DFT results

1. K₃GaP₂ in C2/c, #15: GGA-PBEsol volume 35.7 A^3/atom
2. Ti₃N in P6₃22, #182: GFN1-xTB (tight binding) bulk modulus K 185 GPa
3. Nb₃HfSi₂Sn₂ in P6̄m2, #187: HSE volume 19.4 A^3/atom
4. SrAgTeF in P4/nmm, #129: GGA-PBEsol density 6.500 g cm⁻³, mean nearest-neighbor separation 2.682 Å, a-axis lattice constant 4.297 Å, c 9.465 Å, avg. NN distance at the Sr site (4 neighbors) 2.514 Å; vs experiment: a = 4.34 Å
5. InB₃P₂Sb₂ in Cmm2, #35: r²SCAN near-Fermi-level density of states (DOS, window half-width ≈ 0.2 eV) 0.425 states/eV per atom
6. ordered Cd₀.₅Hg₀.₅S in R3m, #160, (101̄0) plane strained biaxially by +0.75%: GGA-PBEsol (remark: doubtful: the gap is so narrow that the bands may be crossed or inverted) calculated bandgap 0.07 eV
7. Nb₂ReS₃Se₃ in Cm, #8: MACE-MPA-0 (machine-learned potential) (remark: doubtful: it includes the strain energy of another functional's geometry) ΔHf -0.75 eV per atom
8. Fe₅Sn in P4/mmm, #123: AM05 (remark: doubtful: it includes the strain energy of another functional's geometry) ΔHf 0.13 eV per atom